Mg2Hg3S5 [Imm2] | SevenNet-l3i5 (machine-learned potential) | formation enthalpy -0.63 eV atom⁻¹
Li$_{3}$Ni$_{4}$NbO$_{8}$ [#12], spin-restricted | TPSS | density of states N(E) averaged over approximately E$_{F}$ ± 0.4 eV 0.378 states/eV per atom
NaAgCuF$_{4}$ [#7], shear strain of +4.5% between the [010] and [001] directions | DFT-LDA (remark: doubtful) | calculated energy band gap 0.42 eV
Sc$_{6}$InN$_{7}$ [#166], (0001) plane strained biaxially by -3% | DFT (PBEsol) | lattice parameter along the a axis 3.092 Å | c lattice constant 55.16 Å | crystallographic density D$_{x}$ 5.263 g cm⁻³ | ⟨d$_{NN}$⟩ 2.209 Å | shortest bond length from N to its first coordination sphere 2.188 Å | maximum distance from N to its first-shell neighbors 2.268 Å
PbHgS$_{2}$ [#160] | PBE+D3 | volume 24.0 Å³/atom
ScInN$_{2}$ [#12] | DFT (PBE) | volume 12.3 Å³/atom
Cs3BiCl6 [Fm-3m] | DFT (PBEsol) | volume 40.6 Å³/atom; vs observed: Cs3BiCl6 (C2/c): volume 36.04 Å³/atom (diffraction)
W2CuAl5 [P4/mmm], +1.6% uniaxial strain along [100], other dimensions held | SevenNet-l3i5 (machine-learned potential) | strain energy per atom 2.068 meV atom⁻¹ | uniaxial stress (tension positive) 2.775 GPa
Au$_{3}$PdCu$_{4}$Sn$_{4}$ [#38], -2.25% uniaxial strain parallel to [100] | DFT (PBEsol) | maximum distance from Sn to its first-shell neighbors 2.922 Å | average lateral strain 0.659 %
HfZr$_{3}$O$_{8}$ [#6] | HSE06@PBE | calculated energy band gap 6.25 eV
In$_{4}$TeSe$_{2}$S [#156], P3m1-type order, 0% pairs of dissimilar atoms | PBE+D3(BJ) | lattice parameter along the a axis 4.070 Å | c lattice constant 16.81 Å | crystallographic density D$_{x}$ 5.349 g cm⁻³ | ⟨d$_{NN}$⟩ 2.680 Å
BaNiSe$_{2}$ [#166], (0001) plane strained biaxially by -1% | DFT (PBEsol) | lattice parameter along the a axis 4.047 Å | c lattice constant 19.67 Å | crystallographic density D$_{x}$ 6.320 g cm⁻³ | ⟨d$_{NN}$⟩ 2.744 Å | shortest bond length from Ni to its first coordination sphere 2.607 Å | maximum distance from Ni to its first-shell neighbors 2.607 Å
InGa3O6 [Cm], -3% uniaxial strain along [100], other dimensions held | HSE06@PBE | calculated lowest direct bandgap 3.522 eV; vs observed: In0.5Ga1.5O3 (alloy, monoclinic beta-Ga2O3 type (dominant), C2/m): band gap 4.55 eV (film)
MnNbP$_{2}$ [#164] | revPBE | density of states N(E) averaged over approximately E$_{F}$ ± 0.2 eV 0.562 states/eV per atom | average electron speed at the Fermi level 3.154 10⁵ m/s | spin polarization P close to the Fermi level -15.96 % | max. atomic spin moment m$_{s}$ 2.137 Bohr magnetons
FeSnSr2O6 [Fm-3m] | AM05 (remark: doubtful: it includes the strain energy of another functional's geometry) | formation enthalpy -2.02 eV atom⁻¹
CdZnO2 [P3m1], -1% biaxial strain in the (0001) plane | SCAN | volume 13.8 Å³/atom
Cd$_{8}$S$_{7}$Se [#156] | HSE06@PBE | calculated lowest direct bandgap 1.728 eV
PbSrTi$_{2}$O$_{6}$ [#99], +3% uniaxial strain parallel to [110] | DFT (PBEsol) (remark: doubtful) | CBM effective mass 0.63 mₑ
Cd$_{2}$ZnTe$_{3}$ [#119] | DFT (PBE) | C33 52.24 GPa | C44 21.50 GPa | ν$_{VRH}$ 0.316 | longitudinal wave velocity of the polycrystalline aggregate 3.279 km/s | transverse acoustic velocity v$_{T}$ in polycrystalline form 1.700 km/s | Debye temperature (elastic) 175.5 K
MnTe [P63/mmc], +1% biaxial strain in the (11-20) plane | WC | magnetization M 0.00 μB per atom
Cd$_{5}$Zn$_{2}$SSe$_{6}$ [#160] | DFT (PBE) | CBM effective mass 0.09 mₑ
Ge2TeSe [Pmc21] | hybrid DFT (HSE06) | calculated lowest direct bandgap 0.962 eV
Sc$_{2}$AlN$_{3}$ [#12] | PET-OMAD-S (machine-learned potential) | formation enthalpy -1.78 eV atom⁻¹
TlNaI$_{2}$ [#123] | RPBE | volume 39.7 Å³/atom
MgCd2ZnO4 [P3m1], -1% biaxial strain in the (11-20) plane | MACE-MPA-0 (machine-learned potential) | volume 14.4 Å³/atom
Cr$_{2}$CoPb [#225] | DFT (PBE) | crystallographic density D$_{x}$ 9.511 g cm⁻³ | ⟨d$_{NN}$⟩ 2.758 Å | lattice parameter along the a axis 6.370 Å | avg. NN distance at the Pb site (8 neighbors) 2.758 Å
Sc$_{2}$InN$_{3}$ [#71], -1% uniaxial strain parallel to [010] | DFT (PBE) | strain energy per atom 0.983 meV atom⁻¹ | uniaxial stress (tension positive) -2.525 GPa
romarchite (SnO), (001) plane strained biaxially by +2.4% | r²SCAN+D3(BJ) | lowest q = 0 optical phonon frequency ν$_{opt}$ (minus sign if imaginary) 108.3 cm-1
Zn$_{4}$SSe$_{2}$Te [#156] | DFT (PBEsol) (remark: doubtful: the gap is so narrow that the bands may be inverted) | CBM effective mass 0.10 mₑ
CaCN$_{2}$ [#166] | DFT (PBEsol) | mean clamped-ion dielectric constant 3.387 | n$_{∞}$ (orientational average) 1.840 | n$_{e}$ − n$_{o}$ 0.503
YAlN$_{2}$ [#166] | DFT (PBEsol) | volume 11.4 Å³/atom
SiGe [Imm2] | GFN1-xTB (tight binding) | K$_{0}$ 76 GPa